DFT results

Task: estimate the r²SCAN result for Ta<sub>4</sub>B<sub>3</sub> [Pmmn, #59].
Answer: ΔH<sub>f</sub> -0.76 eV/atom

Q: What does r2SCAN+rVV10 give for V2Te3 [C2/m] (no spin)?
A: The ΔH<sub>f</sub> is -0.35 eV/atom.

Q: What does r²SCAN give for LaMn3AlN4 [I41/a]?
A: The ΔH<sub>f</sub> is -0.99 eV/atom.

Task: estimate the r2SCAN+rVV10 result for LaTaON2 [I212121].
Answer: ΔH<sub>f</sub> -2.29 eV/atom

Task: estimate the r2SCAN+rVV10 result for ScHf3(CN2)3N3 [P21].
Answer: ΔH<sub>f</sub> -1.13 eV/atom

Q: What does r²SCAN give for V<sub>2</sub>BaSb<sub>2</sub> [C2/m, #12]?
A: The ΔH<sub>f</sub> is -0.48 eV/atom.

Q: What does r2SCAN+rVV10 give for NbAlInTe<sub>5</sub> [P-1, #2]?
A: The ΔH<sub>f</sub> is -0.47 eV/atom.

Task: estimate the HSE06 result for Y<sub>2</sub>Ge<sub>3</sub>N<sub>4</sub> [P-42<sub>1</sub>m, #113].
Answer: ΔH<sub>f</sub> -0.68 eV/atom

Q: What does r2SCAN+U give for Co<sub>2</sub>LaF<sub>7</sub> [P2<sub>1</sub>, #4]?
A: The ΔH<sub>f</sub> is -3.18 eV/atom.

Q: What does r²SCAN give for Ir<sub>3</sub>Ru [P6<sub>3</sub>/mmc, #194]?
A: The ΔH<sub>f</sub> is 0.00 eV/atom.

Task: estimate the r2SCAN+rVV10 result for layered monoclinic germanium disulfide (no spin).
Answer: ΔH<sub>f</sub> -0.39 eV/atom
When GeS2 (P21/c) is measured, the formation enthalpy is -0.431 eV per atom (at 298 K, by fluorine bomb calorimetry).

Q: What does r2SCAN+rVV10 give for SnBaCs<sub>2</sub>Te<sub>4</sub> [I-42m, #121]?
A: The ΔH<sub>f</sub> is -1.16 eV/atom.

Task: estimate the r2SCAN+rVV10 result for CoGeS<sub>4</sub> [P1, #1].
Answer: ΔH<sub>f</sub> -0.41 eV/atom

Task: estimate the r²SCAN result for Ba3WInP4 [C2/c].
Answer: ΔH<sub>f</sub> -0.92 eV/atom

Q: What does r²SCAN give for YGa3N4 [Cmc21]?
A: The ΔH<sub>f</sub> is -0.94 eV/atom.

Task: estimate the r²SCAN result for Mn3Co4Ga [I4/mmm].
Answer: ΔH<sub>f</sub> -0.16 eV/atom

Q: What does r²SCAN give for RhSrCsH<sub>6</sub> [F-43m, #216]?
A: The ΔH<sub>f</sub> is -0.47 eV/atom.

Q: What does r²SCAN give for Ca<sub>3</sub>O<sub>2</sub> [P-3, #147]?
A: The ΔH<sub>f</sub> is -2.53 eV/atom.

Q: What does HSE06 give for V<sub>3</sub>MgLi<sub>6</sub>O<sub>3</sub>H<sub>6</sub>F<sub>23</sub> [R3, #146]?
A: The ΔH<sub>f</sub> is -2.60 eV/atom.

Q: What does r²SCAN give for ramsdellite TiO2 [Pnma]?
A: The ΔH<sub>f</sub> is -3.27 eV/atom.
In experiments on TiO2 (phase not stated), the formation enthalpy is -912 kJ/mol (298 K).

Task: estimate the r²SCAN result for Pd<sub>2</sub>Se [Pnma, #62].
Answer: ΔH<sub>f</sub> -0.18 eV/atom

Task: estimate the PBEsol result for Mo<sub>4</sub>Be<sub>3</sub>ZnN<sub>8</sub> [Cm, #8].
Answer: ΔH<sub>f</sub> -0.76 eV/atom

Task: estimate the r2SCAN+rVV10 result for AlLaSiS<sub>5</sub> [Cc, #9].
Answer: ΔH<sub>f</sub> -1.47 eV/atom

Task: estimate the r²SCAN result for famatinite-type Ga<sub>0.75</sub>Al<sub>0.25</sub>As.
Answer: ΔH<sub>f</sub> -0.49 eV/atom

Q: What does r²SCAN give for Ti2MoCr [R-3m]?
A: The ΔH<sub>f</sub> is -0.03 eV/atom.

Task: estimate the r²SCAN result for TiTl<sub>4</sub>O<sub>4</sub> [P4/mbm, #127].
Answer: ΔH<sub>f</sub> -1.52 eV/atom

Task: estimate the r2SCAN+U result for CaAg2VO4 [P-1].
Answer: ΔH<sub>f</sub> -2.03 eV/atom

Task: estimate the optB86b-vdW result for As2TeSeS [P21/c].
Answer: ΔH<sub>f</sub> -0.08 eV/atom

Task: estimate the r²SCAN result for yttrium niobate [P2/c, #13].
Answer: ΔH<sub>f</sub> -3.46 eV/atom

Task: estimate the r²SCAN result for Mn<sub>4</sub>NbHf [P6<sub>3</sub>mc, #186].
Answer: ΔH<sub>f</sub> -0.12 eV/atom

Q: What does r2SCAN+rVV10 give for KFeTe2 [I-42d]?
A: The ΔH<sub>f</sub> is -0.52 eV/atom.

Q: What does r²SCAN give for Be7BP3 [R3m]?
A: The ΔH<sub>f</sub> is -0.18 eV/atom.